Calculated properties

vdW-DF3-opt1 gives TiNbMoAl (P4mm) a volume of 16.1 Å³/atom. r2SCAN gives LaAgPt$_2$Al$_2$ (Cccm) a lattice constant a of 5.797 Å, a lattice constant b of 9.705 Å, a lattice constant c of 8.030 Å, a density of 10.16 g/cm³ and a mean distance to the nearest neighbour of 2.691 Å. SevenNet-l3i5 (machine-learned potential) predicts that CaPdO$_3$ (P6$_3$22) has a lowest optical phonon at the zone centre (negative if imaginary) of 98.60 cm⁻¹. rVV10 predicts that LuHAt$_2$ (P6$_3$/mmc) (remark: without LO-TO splitting) has a top optical phonon of 843 cm-1. r2SCAN predicts that Ti4WRu3 (P4/mmm) has an energy of formation of -0.62 eV/atom. LDA (VWN) gives Ba$_2$SnSbO$_6$ (Fm$\bar{3}$m) a density of states within about 0.2 eV of the Fermi level of 0.084 states/eV per atom. PBEsol predicts that sodium antimonite (C2/c) has a bulk modulus of 39 GPa. PET-OMAD-S (machine-learned potential) predicts that TiSnTe4 (I-4) (remark: without LO-TO splitting) has a top optical phonon of 291 cm-1. r2SCAN predicts that Ag$_2$ZnSiS$_4$ (Pc) (remark: without LO-TO splitting) has a top optical phonon of 516 cm-1. TPSS gives ScMo$_5$ (P4/mmm) a volume of 16.4 Å³/atom. PBEsol+SOC gives ZrPtCoAl (F$\bar{4}$3m) (remark: not the ground state) a net moment of 0.37 μB/atom. SevenNet-l3i5 (machine-learned potential) predicts that TaTiW$_3$ (I4mm) has a shear modulus (Hill average) of 60.98 GPa, a Young's modulus (Hill average) of 168.8 GPa, an elastic constant C11 of 326.0 GPa, an elastic constant C12 of 198.8 GPa, an elastic constant C13 of 205.1 GPa and an elastic constant C33 of 316.1 GPa. HSE06 predicts that InGa$_4$N$_5$ (Imm2) (lattice parameters set to InAl$_4$N$_5$ values) has a computed band gap of 2.62 eV. When In0.20Ga0.80N (alloy, P63mc) is measured, the band gap is 2.4 eV (film, 298 K, n-type, corrected for Fermi energy using interpolated electron mass, resonant Raman scattering). r2SCAN gives Rb$_2$TeF$_4$Br$_2$ (I4/mmm) a mean electronic relative permittivity of 2.838, a long-wavelength refractive index (mean over directions) of 1.685 and a birefringence (extraordinary less ordinary index) of 0.487. r2SCAN gives BeTe (P42/mnm) a highest zone-centre vibration of the computed cell of 503.9 cm⁻¹. r2SCAN predicts that WAlO4 (Cmmm) (-2% biaxial strain in the (001) plane) has a lowest optical phonon at the zone centre (negative if imaginary) of 134.6 cm⁻¹. LDA predicts that Mg$_2$NBr (R3m) has a computed smallest direct gap of 1.881 eV. r2SCAN gives KHCl$_2$ (R$\bar{3}$m) a mean electron mass of 0.52 m_e. LMBJ predicts that LiBaSb (P4/nmm) (remark: doubtful) has a mean electron mass of 0.59 m_e. MACE-MPA-0 (machine-learned potential) gives ScLu$_2$AlO$_6$ (C2/m) a shear modulus (Hill average) of 38.37 GPa, a Young's modulus (Hill average) of 107.1 GPa, a Poisson's ratio (Hill average) of 0.395, a longitudinal speed of sound in a polycrystal of 5.389 km/s, a transverse speed of sound in a polycrystal of 2.244 km/s and an elastic Debye temperature of 336.9 K. r2SCAN gives Mg3Nb2O8 (R-3m) a lowest optical phonon at the zone centre (negative if imaginary) of 139.9 cm⁻¹, a mean electronic relative permittivity of 3.371, a long-wavelength refractive index (mean over directions) of 1.836 and a birefringence (extraordinary less ordinary index) of 0.033. HSE06+D3(BJ) gives hexagonal gallium telluride (P6$_3$/mmc) (shear strain of +3.6% between the [11$\bar{2}$0] and [1$\bar{1}$00] directions) a computed smallest direct gap of 1.470 eV, an energy relative to the unstrained cell of 3.770 meV/atom and a shear stress of 1.206 GPa. When GaTe (P63/mmc) is measured, the smallest direct gap is 1.45 eV (film, optical transmission). BEEF-vdW predicts that TaFeRh$_2$ (P4/mmm) (lattice parameters set to TaRuRh$_2$ values) has a net moment of 0.59 μB/atom. PBEsol predicts that LaRh2SiAs (I4mm) has a phonon-limited resistivity at 300 K of 35.6 μΩ cm.